Computed values

Calculations on Zr8O13 [#148] with PBE yield a mass per unit volume of 5.055 g/cm³, a mean nearest-neighbour (NN) spacing of 2.107 angstrom, an a of 8.405 angstrom, a unit-cell parameter c of 15.10 angstrom and an average first-shell bond length around the Zr site of 2.172 angstrom. Calculations on BiPSe4 [Cm] with PBE yield a mass per unit volume of 4.592 g/cm³, a mean nearest-neighbour (NN) spacing of 2.468 angstrom, an a of 13.08 angstrom, a b lattice parameter of 4.124 angstrom, a unit-cell parameter c of 8.141 angstrom and a conventional-cell β of 113.8 °. With PBEsol, we obtain for TiFe2Co2Ni7 [P-4m2] a mass per unit volume of 8.762 g/cm³, a mean nearest-neighbour (NN) spacing of 2.458 angstrom, an a of 3.531 angstrom, a unit-cell parameter c of 10.46 angstrom and a Ti-site bond length averaged over the 12 nearest neighbours of 2.513 angstrom. Calculations on Pb5C4Ge [#160] (at p = 5 GPa) with PBEsol yield a mass per unit volume of 9.825 g/cm³, a mean nearest-neighbour (NN) spacing of 2.294 angstrom and an average first-shell bond length around the Pb site of 2.273 angstrom. With PBE+D3(BJ), we obtain for AuSe [#225] a mass per unit volume of 11.41 g/cm³, a mean nearest-neighbour (NN) spacing of 2.718 angstrom, an a of 5.435 angstrom and a smallest separation between any gold atom and another atom of 2.718 angstrom. Calculations on Ni12CdAl3 [P4/mmm] with PBE yield a mass per unit volume of 7.923 g/cm³, a mean nearest-neighbour (NN) spacing of 2.515 angstrom, an a of 3.611 angstrom, a unit-cell parameter c of 14.43 angstrom and a Cd-site bond length averaged over the 12 nearest neighbours of 2.630 angstrom. Calculations on cubic ZnTe with LDA yield a mass per unit volume of 5.910 g/cm³, a mean nearest-neighbour (NN) spacing of 2.602 angstrom, an a of 6.008 angstrom and a Te-site bond length averaged over the 4 nearest neighbours of 2.602 angstrom. When it is measured, the density is 5.636 g/cm³ (zincblende) and a = 6.101 Å (powder, X-ray diffraction). With PBE, we obtain for CsCl-type AuCs (uniaxial [110] strain of +1%) a mass per unit volume of 6.523 g/cm³, a mean nearest-neighbour (NN) spacing of 3.776 angstrom, a minimum first-shell coordination distance d_min of Cs of 3.776 angstrom, a largest Cs–ligand distance in the first coordination shell of 3.809 angstrom and an average transverse strain of -0.240 %. Measurements on unstrained AuCs (CsCl type, Pm-3m) find a density of 7.065 g/cm³. With PBEsol, we obtain for VTaS5 [#107] a mass per unit volume of 3.011 g/cm³, a mean nearest-neighbour (NN) spacing of 2.210 angstrom, an a of 6.248 angstrom, a unit-cell parameter c of 11.08 angstrom and a S-site bond length averaged over the 2 nearest neighbours of 2.265 angstrom. Calculations on CoPdB2 [#11] with PBE yield a mass per unit volume of 8.380 g/cm³, a mean nearest-neighbour (NN) spacing of 1.977 angstrom, an a of 4.117 angstrom, a b lattice parameter of 3.116 angstrom, a unit-cell parameter c of 5.820 angstrom and a conventional-cell β of 97.10 °. With PBE, we obtain for ScGaIn3N5 [#160] a mass per unit volume of 5.873 g/cm³, a mean nearest-neighbour (NN) spacing of 2.102 angstrom, an a of 3.485 angstrom, a unit-cell parameter c of 42.67 angstrom and a Sc-site bond length averaged over the 4 nearest neighbours of 2.109 angstrom. With r2SCAN, we obtain for MgIn2TiO6 [P4/mmm] a mass per unit volume of 5.809 g/cm³, a mean nearest-neighbour (NN) spacing of 2.021 angstrom, an a of 3.781 angstrom, a unit-cell parameter c of 7.954 angstrom and an In-site bond length averaged over the 12 nearest neighbours of 2.741 angstrom. Calculations on W3TaS4Se4 [P-6m2] with PBE+D3(BJ) yield a mass per unit volume of 8.609 g/cm³, a mean nearest-neighbour (NN) spacing of 2.486 angstrom, an a of 3.252 angstrom, a unit-cell parameter c of 24.77 angstrom and a Ta-site bond length averaged over the 6 nearest neighbours of 2.456 angstrom. With rev-vdW-DF2, we obtain for AlInBN3 [#156] a mass per unit volume of 5.239 g/cm³, a mean nearest-neighbour (NN) spacing of 1.824 angstrom, an a of 3.042 angstrom, a unit-cell parameter c of 15.40 angstrom and an In-site bond length averaged over the 3 nearest neighbours of 2.056 angstrom. With PBE, we obtain for Na5Au3O4 [#139] a mass per unit volume of 6.504 g/cm³, a mean nearest-neighbour (NN) spacing of 2.180 angstrom, an a of 6.911 angstrom, a unit-cell parameter c of 8.231 angstrom and an Au-site bond length averaged over the 2 nearest neighbours of 2.044 angstrom. Calculations on GeBiSbSe4 [#119] with PBE yield a mass per unit volume of 6.224 g/cm³, a mean nearest-neighbour (NN) spacing of 2.864 angstrom, an a of 5.807 angstrom, a unit-cell parameter c of 11.38 angstrom and an average first-shell bond length around the Se site of 2.894 angstrom. With PBE, we obtain for Sr2SbTaO6 [P4/mmm] a mass per unit volume of 6.435 g/cm³, a mean nearest-neighbour (NN) spacing of 2.220 angstrom, an a of 4.186 angstrom, a unit-cell parameter c of 8.453 angstrom and a Sb-site bond length averaged over the 6 nearest neighbours of 2.154 angstrom. Calculations on Na6AsPO8 [#195] with PBEsol yield a mass per unit volume of 2.863 g/cm³, a mean nearest-neighbour (NN) spacing of 1.889 angstrom, an a of 5.997 angstrom and a Na-site bond length averaged over the 4 nearest neighbours of 2.327 angstrom. With PBE, we obtain for PtPbH6 [#166] a mass per unit volume of 8.045 g/cm³, a mean nearest-neighbour (NN) spacing of 1.757 angstrom, an a of 6.698 angstrom, a unit-cell parameter c of 6.508 angstrom and an average first-shell bond length around the H site of 1.651 angstrom. Calculations on ordered Cd0.5Mg0.5S [#156] with PBEsol yield a mass per unit volume of 3.519 g/cm³, a mean nearest-neighbour (NN) spacing of 2.470 angstrom, an a of 4.078 angstrom, a unit-cell parameter c of 6.581 angstrom and a Mg-site bond length averaged over the 4 nearest neighbours of 2.459 angstrom. Calculations on BiTiBaNaO6 [#216] with PBEsol yield a mass per unit volume of 6.434 g/cm³, a mean nearest-neighbour (NN) spacing of 2.147 angstrom, an a of 8.092 angstrom and a Ti-site bond length averaged over the 6 nearest neighbours of 1.950 angstrom. Calculations on ordered CdSe0.5S0.5 [#160] with PBE yield a mass per unit volume of 4.996 g/cm³ and a mean nearest-neighbour (NN) spacing of 2.598 angstrom. Calculations on arsenolite (As2O3) with r2SCAN+D3(BJ) yield a mass per unit volume of 4.048 g/cm³, a mean nearest-neighbour (NN) spacing of 1.805 angstrom, an a of 10.91 angstrom and an As-site bond length averaged over the 3 nearest neighbours of 1.805 angstrom. Experimentally, As2O3 (Fd-3m) has a density of 3.865 g/cm³ (cubic) and a = 11.08 Å (cubic). With r2SCAN, we obtain for ZrTi2N3 [#10] a mass per unit volume of 6.059 g/cm³, a mean nearest-neighbour (NN) spacing of 2.158 angstrom, an a of 5.357 angstrom, a b lattice parameter of 3.094 angstrom, a unit-cell parameter c of 7.572 angstrom and a conventional-cell β of 90.12 °. With PBEsol, we obtain for CO2 [#180] a mass per unit volume of 3.009 g/cm³, a mean nearest-neighbour (NN) spacing of 1.389 angstrom, an a of 4.258 angstrom, a unit-cell parameter c of 4.640 angstrom and a C-site bond length averaged over the 4 nearest neighbours of 1.389 angstrom. Experiment gives CO2 (solid, Pa-3) a density of 1.6 g/cm³. With PBEsol, we obtain for MoCr2O9 [#164] a mass per unit volume of 3.926 g/cm³, a mean nearest-neighbour (NN) spacing of 1.802 angstrom, an a of 5.156 angstrom, a unit-cell parameter c of 6.319 angstrom and a Cr-site bond length averaged over the 6 nearest neighbours of 1.794 angstrom. With r2SCAN+rVV10, we obtain for W3NbSe4Te4 [#156] a mass per unit volume of 8.663 g/cm³, a mean nearest-neighbour (NN) spacing of 2.617 angstrom, an a of 3.455 angstrom, a unit-cell parameter c of 27.27 angstrom and a Nb-site bond length averaged over the 6 nearest neighbours of 2.678 angstrom. With PBEsol, we obtain for GaAl3As3Sb [Imm2] a mass per unit volume of 4.225 g/cm³, a mean nearest-neighbour (NN) spacing of 2.487 angstrom, an a of 8.202 angstrom, a b lattice parameter of 8.211 angstrom and a unit-cell parameter c of 11.61 angstrom. Calculations on KCsSiF6 [#216] (uniaxial [110] strain of +1.5%) with PBEsol yield a mass per unit volume of 3.325 g/cm³, a mean nearest-neighbour (NN) spacing of 2.004 angstrom, a minimum first-shell coordination distance d_min of F of 1.710 angstrom, a largest F–ligand distance in the first coordination shell of 1.712 angstrom and an average transverse strain of -0.513 %. Calculations on bixbyite V2O3 with PBE yield a mass per unit volume of 4.780 g/cm³, a mean nearest-neighbour (NN) spacing of 1.974 angstrom, an a of 9.409 angstrom and a V-site bond length averaged over the 6 nearest neighbours of 2.030 angstrom. As measured, V2O3 (Ia-3) has a = 9.382 Å (cubic bixbyite, 4 K, neutron powder diffraction). As measured, V2O3 (R-3c) has a density of 4.87 g/cm³ (293 K). Calculations on ZnGeAl [#99] with PBEsol yield a mass per unit volume of 5.243 g/cm³, a mean nearest-neighbour (NN) spacing of 2.646 angstrom, an a of 2.857 angstrom, a unit-cell parameter c of 6.402 angstrom and a Ge-site bond length averaged over the 9 nearest neighbours of 2.814 angstrom. Calculations on RuTiSi2 [#123] with PBE yield a mass per unit volume of 6.210 g/cm³, a mean nearest-neighbour (NN) spacing of 2.660 angstrom, an a of 3.885 angstrom, a unit-cell parameter c of 3.633 angstrom and a Ru-site bond length averaged over the 12 nearest neighbours of 2.689 angstrom.